Simulation summary

Sn2SiGe5 in Cm by vdW-DF2 => volume 28.9 Å³ per atom
M-YTaO4 in C2/c, +3% uniaxial strain along [100] by HSE06 => volume 12.3 Å³ per atom; vs experimental value: unstrained YTaO4 (P2/c): volume 12.22 Å³/atom (diffraction)
cubic Hf₄BN₃ in Pm3̄m by r2SCAN => volume 12.1 Å³ per atom
CdPbP2 in I-42d by PBEsol => volume 26.5 Å³ per atom